When TaNb2W4Cr [R-3m] is calculated with MACE-MPA-0 (machine-learned potential) (remark: without LO-TO splitting), the highest-frequency Γ mode without LO–TO splitting is 250 cm⁻¹.

When cubic BiInZr$_6$ [Pm$\bar{3}$, no. 200] is calculated with PET-MAD-S 1.6 (machine-learned potential) (remark: without LO-TO splitting), the highest-frequency Γ mode without LO–TO splitting is 207 cm⁻¹.

We ran PET-MAD-S 1.6 (machine-learned potential) on tetragonal CdMoTi$_2$ [P4/mmm, no. 123] (remark: without LO-TO splitting) and found that its highest-frequency Γ mode without LO–TO splitting is 286 cm⁻¹.

When triclinic C$_{18}$H$_{10}$Te$_4$ [P$\bar{1}$, no. 2] (under an applied pressure of 3 GPa) is calculated with rVV10 (remark: without LO-TO splitting), the highest-frequency Γ mode without LO–TO splitting is 3169 cm⁻¹.

We ran r²SCAN on orthorhombic Co$_2$Ga$_5$Sr [Immm, no. 71] (remark: without LO-TO splitting) and found that its highest-frequency Γ mode without LO–TO splitting is 337 cm⁻¹.

We ran SevenNet-0 (machine-learned potential) on trigonal Cu$_4$Mn$_5$Ni [P3m1, no. 156] (remark: not the ground state; without LO-TO splitting) and found that its highest-frequency Γ mode without LO–TO splitting is 294 cm⁻¹.

When tetragonal O$_4$Sr$_2$W [I4/mmm, no. 139] is calculated with GGA-PBEsol (remark: without LO-TO splitting), the highest-frequency Γ mode without LO–TO splitting is 733 cm⁻¹.

We ran MACE-MPA-0 (machine-learned potential) on trigonal Co$_2$Ge$_3$Pt$_5$Si [P3m1, no. 156] (remark: without LO-TO splitting) and found that its highest-frequency Γ mode without LO–TO splitting is 270 cm⁻¹.

When tetragonal Al$_2$AuLiSe$_4$ [I$\bar{4}$2m, no. 121] is calculated with r²SCAN (remark: without LO-TO splitting), the highest-frequency Γ mode without LO–TO splitting is 406 cm⁻¹.

We ran SevenNet-0 (machine-learned potential) on rhombohedral Mn$_6$STe$_5$ [R32, no. 155] (remark: not the ground state; without LO-TO splitting) and found that its highest-frequency Γ mode without LO–TO splitting is 175 cm⁻¹.

We ran HSE on tetragonal Al$_4$NiPtRu$_2$ [P4mm, no. 99] (remark: without LO-TO splitting) and found that its highest-frequency Γ mode without LO–TO splitting is 408 cm⁻¹.

When cubic lanthanum orthoferrite [Pm$\bar{3}$m, no. 221] is calculated with r²SCAN (remark: doubtful; without LO-TO splitting), the highest-frequency Γ mode without LO–TO splitting is 632 cm⁻¹. Measurements on LaFeO3 (Pnma) find a highest zone-centre phonon of 641.9 cm⁻¹ (powder, 80 K, Raman).

We ran r2SCAN+D3(BJ) on triclinic C$_4$H$_5$N$_3$Se [P$\bar{1}$, no. 2] (remark: without LO-TO splitting) and found that its highest-frequency Γ mode without LO–TO splitting is 3265 cm⁻¹.

We ran SevenNet-0 (machine-learned potential) on Sr3Ta2O3S4 [P63] (remark: without LO-TO splitting) and found that its highest-frequency Γ mode without LO–TO splitting is 769 cm⁻¹.

When C2Cl16Si6 [P-1] is calculated with r2SCAN+D3(BJ) (remark: without LO-TO splitting), the highest-frequency Γ mode without LO–TO splitting is 869 cm⁻¹.

We ran GGA-PBEsol on hexagonal Al$_3$Hf$_3$Mn$_2$Rh [P$\bar{6}$2m, no. 189] (remark: without LO-TO splitting) and found that its highest-frequency Γ mode without LO–TO splitting is 350 cm⁻¹.

We ran PET-OMat-S (machine-learned potential) on ScTa6Nb2 [P-3m1] (remark: without LO-TO splitting) and found that its highest-frequency Γ mode without LO–TO splitting is 240 cm⁻¹.

When MgSc4Ag2Zn [R-3m] is calculated with GGA-PBEsol (remark: without LO-TO splitting), the highest-frequency Γ mode without LO–TO splitting is 275 cm⁻¹.

We ran SevenNet-l3i5 (machine-learned potential) on orthorhombic Al$_5$Ni$_2$Rh [Imm2, no. 44] (remark: without LO-TO splitting) and found that its highest-frequency Γ mode without LO–TO splitting is 416 cm⁻¹.

We ran SevenNet-0 (machine-learned potential) on tetragonal GaSc$_3$ [I4/mmm, no. 139] (remark: doubtful: it relaxed to a cell whose proportions differ from the given one's by over 8%; without LO-TO splitting) and found that its highest-frequency Γ mode without LO–TO splitting is 179 cm⁻¹.

We ran PET-OMat-S (machine-learned potential) on trigonal NiPdSiSr [P$\bar{3}$m1, no. 164] (remark: without LO-TO splitting) and found that its highest-frequency Γ mode without LO–TO splitting is 325 cm⁻¹.

When SrCuSb2 [P4/nmm] is calculated with PET-OMat-S (machine-learned potential) (remark: without LO-TO splitting), the highest-frequency Γ mode without LO–TO splitting is 171 cm⁻¹.

We ran optPBE-vdW on monoclinic C$_{18}$H$_{10}$Cl$_2$N$_2$O$_4$ [P2$_1$/c, no. 14] (under an applied pressure of 6 GPa) (remark: without LO-TO splitting) and found that its highest-frequency Γ mode without LO–TO splitting is 3216 cm⁻¹.

When AlGa2N2P [Imm2] is calculated with SevenNet-l3i5 (machine-learned potential) (remark: without LO-TO splitting), the highest-frequency Γ mode without LO–TO splitting is 566 cm⁻¹.

When rhombohedral BiCsInLi [R3m, no. 160] is calculated with GGA-PBEsol (remark: without LO-TO splitting), the highest-frequency Γ mode without LO–TO splitting is 331 cm⁻¹.

When trigonal AgBi$_2$LaLi$_2$ [P$\bar{3}$m1, no. 164] is calculated with GGA-PBEsol (remark: without LO-TO splitting), the highest-frequency Γ mode without LO–TO splitting is 343 cm⁻¹.

When tetragonal CLaMo$_2$Si$_2$ [P4/mmm, no. 123] is calculated with MACE-MPA-0 (machine-learned potential) (remark: without LO-TO splitting), the highest-frequency Γ mode without LO–TO splitting is 478 cm⁻¹.

We ran PET-OMat-S (machine-learned potential) on tetragonal GeRh$_8$ [I4/mmm, no. 139] (remark: without LO-TO splitting) and found that its highest-frequency Γ mode without LO–TO splitting is 212 cm⁻¹.

We ran MACE-MPA-0 (machine-learned potential) on orthorhombic Co$_2$Fe$_3$Ni$_6$Pd [Pmm2, no. 25] (remark: without LO-TO splitting) and found that its highest-frequency Γ mode without LO–TO splitting is 252 cm⁻¹.

We ran HSE on rhombohedral C$_4$Ca$_3$MgN$_8$ [R$\bar{3}$m, no. 166] (remark: without LO-TO splitting) and found that its highest-frequency Γ mode without LO–TO splitting is 2118 cm⁻¹.

We ran GGA-PBEsol on tetragonal Hf$_3$Sn$_2$ [P4/mbm, no. 127] (remark: without LO-TO splitting) and found that its highest-frequency Γ mode without LO–TO splitting is 221 cm⁻¹.

We ran rVV10 on monoclinic C$_{18}$H$_{16}$S$_2$ [P2$_1$/c, no. 14] (under an applied pressure of 4.5 GPa) (remark: without LO-TO splitting) and found that its highest-frequency Γ mode without LO–TO splitting is 3182 cm⁻¹.